DFT results

r2SCAN+rVV10 run on Li3PaTi2Te6 in C2/m finished: net moment = 0.0 μB per atom
r²SCAN run on Ca2Rh5Ga2Ge in P4/mbm finished: absorption of a small sphere in water (400 to 700 nm) = 18 μm²/μm³, absorption of a small sphere in water (700 to 1350 nm) = 6.0 μm²/μm³
r2SCAN+U run on CsCu2F5 in P2_1/c finished: volume = 15 Å³ per atom [measured: volume 15.53 Å³/atom (293 K, diffraction)]
r²SCAN run on CeTcAsN in P4/nmm finished: wavelength (dip in reflectance) = 480 nm, reflectance (dip in reflectance) = 33 %
r2SCAN+rVV10 run on CaIn2Bi3 in C2/c finished: colour CIELAB (L*) = 88, colour CIELAB (a*) = 0.00, colour CIELAB (b*) = 2, colour CIELAB (C*) = 2
r2SCAN+rVV10 run on CsCuScTe3 in P2_1/m finished: electrons per atom (filled shells, Cs 5p) = 6.0, band centre from the Fermi level (filled shells, Cs 5p) = -8.74 eV, electrons per atom (filled shells, Cu 3d) = 9.7, band centre from the Fermi level (filled shells, Cu 3d) = -2.43 eV, electrons per atom (filled shells, Sc 3d) = 1.7, band centre from the Fermi level (filled shells, Sc 3d) = -1.87 eV
r²SCAN run on FeNiRh2 in I4/mmm finished: colour CIELAB (L*) = 89, colour CIELAB (a*) = -1, colour CIELAB (b*) = 2, colour CIELAB (C*) = 2
r²SCAN run on Rh4Pd5Ge4 in I4/m finished: plasma frequency = 3.24 eV, rms Fermi velocity = 3.12 ×10⁵ m/s, resistivity times mean free path = 16.1 ×10⁻¹⁶ Ω m², lowest plasma frequency = 2.90 eV, highest plasma frequency = 3.85 eV, resistivity times mean free path along best axis = 11.5 ×10⁻¹⁶ Ω m²